Computed values

Compound, Symmetry, Case, Theory, Remark, Result, measured
Sr-La-Ga compound SrLaGa₂, "P2₁/m, #11", "(010) surface, d_slab = 4.3 Å", r²SCAN+SOC, -, workfunction 2.45 eV, -
Ni-Ag-Cu-Sn compound Ni₃AgCu₂Sn₂, "P4̄m2, #115", "neutral Cu antisite on the Sn site (CuSn), cell size N_atoms = 32", DFT-PBEsol, -, density of states within about 0.4 eV of the Fermi energy 0.505 states/eV per atom, -
Al5NP4, I-4, "neutral P vacancy, 30-atom cell, from the pure elements", SevenNet-0+D3(BJ) (machine-learned potential), -, formation enthalpy 3.36 eV, -
barium ruthenium arsenide BaRu₂As₂, -, "thin film exposing the (101) face, film thickness ~8 Å, plane indexed on the ordered lattice, P replacing the outermost As atoms", DFT-PBEsol, -, workfunction 4.06 eV, -
L12 NbRu₃, -, "Al-for-Nb substitution (AlNb), doped with 25% aluminum", PBEsol+DMFT, -, largest persistent d-electron local moment in the paramagnet 0.167 μB; maximum short-time (τ = 0) d-shell moment 1.701 μB, -
RhNi3Al4, P4/mmm, "(110) surface, 10.2 Å film", hybrid DFT (HSE06), -, calculated band gap 0.00 eV, -
InGaS₂Se, "Cm, #8", "(010) surface, d_slab = 3.8 Å", DFT (LDA), -, calculated band gap 2.02 eV, -
GaP, P42/mnm, "(001) surface, 7.7 Å film", hybrid DFT (HSE06), -, ionization potential 5.99 eV, GaP (F-43m): ionisation energy = 6.01 eV
Cr-Pt-Ni compound CrPtNi₃, "C2/m, #12", -, BEEF-vdW, -, density of states within about 0.2 eV of the Fermi energy 1.546 states/eV per atom, -
BiSb₅Se₂Te₇, "P3m1, #156", "neutral Te antisite on the Sb site (TeSb) (site 4 of 5), 45-atom simulation cell, with respect to the elemental phases", r²SCAN+D3(BJ)-ATM, doubtful: it includes the strain energy of another functional's geometry, formation enthalpy 1.21 eV, -
ordered Sc₀.₅In₀.₅N, "Pmma, #51", "(010) surface, d_slab = 8.1 Å", SCAN+rVV10, -, electron affinity 3.79 eV, -
ScSbS2, C2/c, -, hybrid DFT (HSE06), -, density of states within about 0.4 eV of the Fermi energy 0.140 states/eV per atom, -
yttrium scandium aluminum nitride YSc₄AlN₆, "Cm, #8", "neutral Sc-site vacancy (VSc) (site 4 of 4), cell size N_atoms = 24", DFT (r2SCAN), "doubtful: the moment doesn't fit the electron count, so bands are partly filled on this k-mesh", net spin magnetic moment per cell 2.428 μB; highest spin moment of any atom 0.527 μB, -
Nb-Co-Al compound NbCoAl, "Amm2, #38", "neutral Al antisite on the Co site (AlCo) (site 2 of 3), 36-atom simulation cell, with respect to the elemental phases", MACE-MPA-0 (machine-learned potential), -, formation enthalpy 0.46 eV, -
Ti-Pt compound Ti₂Pt, "I4/mmm, #139", "(100) surface, d_slab = 7.8 Å", rev-vdW-DF2, -, workfunction 3.90 eV, -
scandium sulfide Sc₄S, "R3̄m, #166", -, PET-MAD-S 1.6 (machine-learned potential), without LO-TO splitting, highest Γ-point phonon frequency 329 cm^-1, -
Hf-Zr-Zn-Bi compound Hf₃Zr₃ZnBi₂, "P31m, #157", "Sn-for-Bi substitution (SnBi), 1-in-12 replacement", hybrid DFT (HSE06), -, substitution energy -0.24 eV, -
lanthanum platinum arsenide LaPtAs, "P6̄m2, #187", "(112̄0) surface, d_slab = 6.5 Å", DFT-PBEsol, -, calculated band gap 0.00 eV, -
Zn2Hg2S3Se, Pm, -, DFT-PBEsol, -, mean atomic volume 22.7 Å³/atom, -
Cu-Au-In compound Cu₅Au₃In, "Imm2, #44", -, PET-MAD-S 1.6 (machine-learned potential), -, vt (polycrystal) 1.577 km s⁻¹; elastic-constant Debye temperature TD 216.5 K, -
La2Rh3ZnP4, P-4m2, "Li substituting for Zn, 1 in 4", DFT-PBEsol, -, substitution energy -0.75 eV, -
sodium tantalum sulfide Na₃TaS₄, "I4̄2m, #121", "Cd-for-Na substitution (CdNa) (site 1 of 2), 1-in-15 replacement", hybrid DFT (HSE06), -, calculated largest gap near EF 2.690 eV; net spin magnetic moment per cell 1 μB; highest spin moment of any atom 0.174 μB, -
Ca₂CrPO₇, "Cm, #8", "neutral F interstitial (Fᵢ), cell size N_atoms = 33", WC, -, net spin magnetic moment per cell 2 μB; highest spin moment of any atom 0.802 μB, -
Pt-In compound Pt₃In₂, "P6₃/mmc, #194", "Hf-for-In substitution (HfIn) (site 2 of 3), 1-in-16 replacement", MACE-MPA-0 (machine-learned potential), -, substitution energy -1.16 eV, -
A15 Nb₃Sn, -, -, SevenNet-l3i5 (machine-learned potential), -, formation energy from the elements -0.17 eV/atom, "NbSn0.3333 (alloy, Pm-3n): formation enthalpy = -21.59 kJ/mol (298 K, Knudsen effusion mass spectrometry at high temperature)"
lanthanum ruthenium silver carbide La₂RuAgC, "P4/mmm, #123", "Cd-for-Ag substitution (CdAg), 1-in-6 replacement", r²SCAN+SOC, -, substitution energy -0.16 eV, -
Ti4Ag3Au5, Imm2, -, DFT (r2SCAN), -, density 12.03 g/cm3; mean nearest-neighbor separation 2.792 angstrom; unit-cell edge length a 4.332 angstrom; unit cell dimension b 4.335 angstrom; c 22.06 angstrom; average distance between Ag and its 12 nearest neighbours 2.940 angstrom, -
Co-Al compound CoAl₂, "P4/mmm, #123", "neutral Al-site vacancy (VAl), aluminum-rich, 24 atoms/cell", DFT (LDA), -, formation enthalpy 2.27 eV, -
Ti₂Si₃C₅, "I4̄m2, #119", "Hf-for-Ti substitution (HfTi), 1-in-10 replacement", DFT-PBEsol, doubtful: the cell isn't fully relaxed, substitution energy 0.15 eV, -
palladium cobalt nickel germanide PdCo₂NiGe₂, "P3m1, #156", "(112̄0) surface, d_slab = 4.0 Å", HISS, -, density of states within about 0.2 eV of the Fermi energy 0.281 states/eV per atom; near-EF spin polarization 11.84 %; highest spin moment of any atom 1.931 μB, -
cesium silver fluoride CsAgF₃, "I4/mcm, #140", -, SevenNet-l3i5 (machine-learned potential), -, formation energy from the elements -1.91 eV/atom, -
beryllium copper bromide BeCu₂Br₄, "I4̄2m, #121", "(100) surface, d_slab = 14.0 Å", DFT (LDA), doubtful: it includes the strain energy of another functional's geometry, γ_surf 0.21 J/m2, -